Calculated properties

MoSeTe (#164), 2D sheet, 2 layers by PBE+D2 → calculated band gap 0.6 eV
HfN<sub>3</sub>Ti<sub>2</sub> (#164), (10-10) surface plane, 10.6 Å film by SCAN (remark: doubtful: it includes the strain energy of another functional's geometry) → surface energy 2.7 J/m²
C<sub>5</sub>Ta<sub>4</sub>W (#87) by PET-OMAD-S (machine-learned potential) (remark: without LO-TO splitting) → top optical phonon 666 cm⁻¹
Cd2SSe (Pmn21), (100) surface, 8.4 Å film by PBEsol → ionization potential 5.8 eV
AlH3 (Pnnm) by LDA → calculated smallest direct gap 2.950 eV [experiment: AlH3 (R-3c): optical gap 3.72 eV (powder, UV-vis diffuse reflectance absorption edge)]
MoS<sub>4</sub>W (#6), 2D sheet, 2 layers by PBE+D3(BJ) (remark: doubtful) → electron affinity 4.1 eV
BeCdSe<sub>3</sub>Zn (#156) by PBEsol → volume 22 Å³ per atom
WVS3Se (P3m1), neutral Se vacancy, 24-atom cell, from the pure elements by vdW-DF (remark: doubtful: it includes the strain energy of another functional's geometry) → defect formation energy 1.5 eV